compound & space group & system & method & remark & result & measured \\
\hline
orthorhombic AlAg₃F₈ & No. 21 & - & PET-MAD-S 1.6 (machine-learned potential) & - & enthalpy of formation -2.07 eV/atom & - \\
rhombohedral Hg₃Zn₄Se₃Te₄ & No. 160 & +2% (0001) biaxial strain & GGA-PBEsol & - & volume 29.0 Å^3/atom & - \\
tetragonal CO₂ & No. 136 & - & HSE06+D3 & - & calculated band gap E_g 8.33 eV & - \\
RuIrNi2Cu8 & I4/mmm & - & MACE-MPA-0 (machine-learned potential) & - & lowest optical-branch frequency at the BZ center (negative for an imaginary mode) 70.89 cm⁻¹ & - \\
triclinic C₆H₈O₄ & No. 1 & under 3 GPa & DFT-LDA & doubtful: the cell's symmetry or starting geometry may have kept it from a lower structure & average electron effective mass 2.40 m₀ & - \\
PrNi5 & P6/mmm & +1.6% biaxial strain in the (0001) plane & MGGAC & doubtful & spin polarization ratio near the Fermi energy -45.71 %; largest atomic spin magnetic moment 1.847 μB & - \\
KRbNaHoF6 & P4/nmm & - & HSE06 hybrid DFT & - & largest atomic spin magnetic moment 3.928 μB & - \\
triclinic InSeO₃H & No. 2 & in the InSeO₃F lattice & GGA-PBEsol & - & average distance from each atom to its closest neighbor 1.743 Å; mean distance between the hydrogen site and the 2 closest atoms 2.092 Å & - \\
trigonal MnPbBa₂O₆ & No. 164 & collinear up-up-down state & LDA+U & doubtful & E − E(FM start) -11.70 meV per Mn atom & - \\
Sc2Cr2CSi2 & C2/m & at 16 GPa & r2SCAN meta-GGA & - & distance from Cr to its farthest first-shell neighbor 1.840 Å; relative volume variation -8.280 % & - \\
Zr6CSb & R-3 & - & DFT-LDA & - & N(E) within ~0.2 eV of E_F 0.782 states/eV per atom & - \\
monoclinic GaCdAgTe₂Se & No. 9 & +3% (100) biaxial strain & HSE06 hybrid DFT & - & lattice parameter a 7.604 Å; b lattice parameter 13.49 Å; c-axis lattice parameter 7.931 Å; calculated density 5.494 g cm⁻³; average distance from each atom to its closest neighbor 2.608 Å; minimum first-shell coordination distance d_min of Cd 2.733 Å & - \\
rhombohedral Ta₄V₃ & No. 148 & - & PET-OMAD-S (machine-learned potential) & - & arithmetic mean of the Voigt and Reuss shear moduli 24.80 GPa; Young's modulus (Voigt–Reuss–Hill average) 70.96 GPa; single-crystal elastic constant C11 201.0 GPa; single-crystal elastic constant C12 153.2 GPa; single-crystal elastic constant C13 156.3 GPa; single-crystal elastic constant C33 200.3 GPa & - \\
tetragonal In₅LiS₄Se₄ & No. 111 & ε_[110] = -1%, uniaxial & PET-OMAD-S (machine-learned potential) & - & E(ε) − E(0) 0.444 meV/atom; uniaxial stress σ (positive in tension) -0.564 GPa & - \\
trigonal ordered In₀.₅Ga₀.₅P & No. 156 & -1.5% (0001) biaxial strain & PET-OMat-S (machine-learned potential) & - & E(ε) − E(0) 5.161 meV/atom; mean in-plane stress (negative in compression) -2.316 GPa & - \\
trigonal SnPb₅S₅Te & No. 156 & - & GGA-PBEsol & - & enthalpy of formation -0.43 eV/atom & - \\
tetragonal PdSc₂Sb₃ & No. 115 & -0.75% (001) biaxial strain & GGA-PBEsol & - & volume 21.8 Å^3/atom & - \\
triclinic C₈H₆Br₄ & No. 2 & under 8 GPa & rVV10 & - & volume 11.1 Å^3/atom & C8H6Br4 (P-1) at ambient pressure: volume = 14.70 Å³/atom (100 K, diffraction) \\
cubic perovskite MnCsCl₃ & - & +3% biaxial strain parallel to (001), zero out-of-plane strain & DFT-LDA & - & net magnetization 0.00 μ_B/atom & - \\
cubic AlRhPtRu & No. 216 & - & AM05 & doubtful: the average over energy may be far from the value at the Fermi level itself, and can even change the other way & N(E) within ~0.2 eV of E_F 1.448 states/eV per atom & - \\
orthorhombic NiIrSr & No. 74 & ε_[100] = +0.8%, uniaxial & HSE06 hybrid DFT & - & calculated band gap E_g 0.00 eV & - \\
LaZrNbO6 & P-31c & on the lattice of LaTiNbO6 & HSE06 hybrid DFT & - & single-crystal elastic constant C13 136.2 GPa; single-crystal elastic constant C33 197.7 GPa; single-crystal elastic constant C44 68.08 GPa; isotropic Poisson ratio (VRH) 0.363; isotropic aggregate V_P 6.783 km/s; speed of sound (shear waves, polycrystal) 3.149 km/s & - \\
monoclinic Ga₂Ni₄La₂Ca & No. 12 & [001], [010] shear strain component = +2.25% & MACE-MPA-0 (machine-learned potential) & - & E(ε) − E(0) 0.754 meV/atom; shear stress τ 0.554 GPa & - \\
SrCF & C2/m & -4.5% biaxial strain in the (001) plane, other dimensions held & r2SCAN meta-GGA & - & E(ε) − E(0) 36.32 meV/atom; mean in-plane stress (negative in compression) -7.727 GPa & - \\
trigonal Pb₂AuPt & No. 164 & - & DFT-LDA & - & bulk modulus B_0 97 GPa & - \\
ZnIn2Se4 & R3m & +3% biaxial strain in the (0001) plane & SevenNet-0+D3(BJ) (machine-learned potential) & - & volume 27.3 Å^3/atom & unstrained ZnIn2Se4 (I-4): volume = 26.60 Å³/atom (diffraction) \\
tetragonal InGaCs₂I₆ & No. 123 & in the Cs₂LuInI₆ lattice & GGA-PBEsol & - & N(E) within ~0.2 eV of E_F 0.255 states/eV per atom & - \\
tetragonal TiGeO₄ & No. 82 & +1.5% biaxial strain parallel to (001), zero out-of-plane strain & HSE06 hybrid DFT & doubtful & directionally averaged hole effective mass (harmonic mean) 2.946 m₀ & - \\
half-Heusler SnPtTi & - & - & GGA-PBEsol & - & calculated smallest direct gap 1.529 eV & - \\
monoclinic BiS₂ & No. 12 & - & HSE06+D3 & - & calculated density 5.481 g cm⁻³; average distance from each atom to its closest neighbor 2.389 Å; lattice parameter a 12.13 Å; b lattice parameter 4.070 Å; c-axis lattice parameter 7.297 Å; conventional unit-cell parameter β 113.3 deg & - \\
tetragonal Al₄PbBaS₈ & No. 89 & +1.5% (100) biaxial strain & HSE06 hybrid DFT & - & calculated band gap E_g 4.02 eV & - \\
orthorhombic Ga₄InP₂As₃ & No. 44 & in the InGa₄P₂Sb₃ lattice & HSE06 hybrid DFT & - & calculated band gap E_g 0.35 eV & - \\